First-principles data

Crystal & Space group & System & Method & Remark & Result & expt. \\
\hline
CoTiF₆ & Fm-3m, No. 225 & neutral vacancy on the fluorine sublattice, 32-atom supercell, referenced to the pure elements & DFT (r2SCAN) & not the ground state & formation energy 3.6 eV & - \\
zinc-blende AlP & F-43m & (110) surface, 9.7 Å film & DFT-PBE & - & E_surf 0.9 J m-2 & - \\
ZrNbF₆ & Fm-3m, No. 225 & scandium atom occupying a zirconium lattice site, site fraction 1/4 & DFT (r2SCAN) & - & energy of substitution -2.3 eV & - \\
zinc dichloride & R-3m, No. 166 & ultrathin sheet, 3-layer-thick film & DFT (LDA) & - & IP 8.0 eV & - \\
Mn3GaN & Pm-3m & - & DFT-PBEsol & - & net spin moment 0.6 Bohr magnetons per atom & - \\
InCl & Cmcm & neutral H interstitial, 24-atom cell, In-rich & DFT (r2SCAN) & - & formation energy 1.4 eV & - \\
MoSSe & P-3m1, No. 164 & ultrathin sheet, 1-layer & DFT-PBEsol & doubtful: it includes the strain energy of another functional's geometry & heat of formation -0.8 eV atom⁻¹ & - \\
cadmium(II) chloride & R-3m, No. 166 & ultrathin sheet, 1-layer & DFT (LDA) & - & cleavage energy 0.1 J m-2 & - \\
HfSTe & - & neutral vacancy on the hafnium sublattice in a sheet, 36-atom simulation cell, biaxially strained in-plane by +2.4% & PW91 & - & calculated max. energy gap near E_F 0.248 eV; calculated HOMO-LUMO energy gap ΔE_HL 0.248 eV & - \\
SnGeSi & P3m1, No. 156 & neutral vacancy on the germanium sublattice (next to 1 Ge and 3 Sn), 36-atom supercell, referenced to the pure elements & DFT-PBE & - & formation energy 1.1 eV & - \\
Ga4P3As & Amm2 & - & DFT-PBE & - & atomic volume 22 A^3/atom & - \\
orthorhombic CsPbBr3 & Pnma & - & DFT-PBEsol & - & heat of formation -1.4 eV atom⁻¹ & - \\
LiPdGa2 & Fm-3m & - & DFT-PBEsol & - & N(E) within ~0.4 eV of E_F 0.230 states/eV per atom & - \\
Na₂TaNbS₆ & R3, No. 146 & - & DFT-PBE & - & direction-averaged hole mass m_h (harmonic mean) 0.929 m0; highest phonon frequency at q = 0 for the cell used in the calculation 452.4 cm-1 & - \\
HfSn₂GeSi₂N₈ & Pm, No. 6 & - & revPBE & doubtful: it includes the strain energy of another functional's geometry & Sn₃GeSi₂N₈–Hf₃GeSi₂N₈ mixing energy (Pm endmembers as reference) 3.752 meV atom⁻¹ & - \\
Cd4Mg3ZnTe8 & I-4m2 & - & PBE+rVV10L & - & effective mass of electrons 0.11 m0 & - \\
SnGe₂O₆ & C2, No. 5 & neutral vacancy on the oxygen sublattice (site 3 of 3), 36-atom supercell, referenced to the pure elements & r2SCAN+rVV10 & - & formation energy 3.4 eV & - \\
zirconium dioxide & Pca2₁, No. 29 & (100)-oriented surface, 10.5 Å thin film & DFT-PBEsol & - & IP 7.3 eV & - \\
lead sesquioxide & Cmcm, No. 63 & (010)-oriented surface, 11.1 Å thin film & DFT-PBEsol & - & CBM depth below vacuum 4.1 eV & - \\
B20 manganese monosilicide & P2₁3, No. 198 & - & DFT (LDA) & - & net spin moment 0.5 Bohr magnetons per atom & saturation moment per atom = 0.2 μB (cubic B20, single crystal, SQUID magnetometry) \\
InGa5P5As & P3m1 & - & DFT-PBE & - & Voigt–Reuss–Hill shear modulus 44.59 GPa; modulus of elasticity (Hill average) 110.3 GPa; c11 135.7 GPa; c12 39.97 GPa & - \\
Th₄As₃PTe₄ & I-42m, No. 121 & - & DFT (LDA) & doubtful: it includes the strain energy of another functional's geometry & ThAsTe–ThPTe mixing energy (P4/nmm endmembers as reference) 3.039 meV atom⁻¹ & - \\
Na₂MgSiO₄ & Pc, No. 7 & - & DFT (r2SCAN) & - & atomic volume 13 A^3/atom & volume = 12.65 Å³/atom (diffraction) \\
SnGe3 & P-4m2 & - & DFT-PBE & - & v_t (polycrystal) 2.558 km s⁻¹; Debye temperature from elastic constants 281.3 K & - \\
lanthanum yttrium oxide & R32, No. 155 & neutral antisite lanthanum on the yttrium sublattice, 40-atom supercell, referenced to the pure elements & DFT (r2SCAN) & - & formation energy 0.5 eV & - \\
full-Heusler MnNi₂Sb & - & (110)-oriented surface, 4.2 Å thin film & DFT (LDA) & - & work function Φ 4.7 eV & - \\
SnGe & R-3m, No. 166 & (11-20)-oriented surface, 4.3-Å-thick slab passivated with hydrogen & DFT (r2SCAN) & - & IP 5.1 eV & - \\
MgLiP & P-62m, No. 189 & (10-10)-oriented surface, 5.7 Å thin film & DFT-PBE & - & calculated min. direct gap 0.396 eV & - \\
BiSbSeTe2 & Pm & sheet, 1 layer & DFT (LDA) & - & cleavage energy 0.4 J m-2 & - \\
Hf3ZrO8 & P-4m2 & neutral Hf vacancy (site 1 of 2), 48-atom cell, from the pure elements & DFT (r2SCAN) & doubtful: it includes the strain energy of another functional's geometry & formation energy 17.2 eV & - \\
In₂Ga₃As₅ & R3m, No. 160 & neutral antisite indium on the gallium sublattice (site 1 of 3), 30-site supercell & DFT-PBE & - & average outward breathing displacement of the defect's nearest neighbours 0.134 Å; largest displacement magnitude among host-lattice atoms 0.147 Å & - \\
HfSnO₄ & P2₁/m, No. 11 & (001)-oriented surface, 13.6 Å thin film & DFT-PBE & - & CBM depth below vacuum 4.5 eV & - \\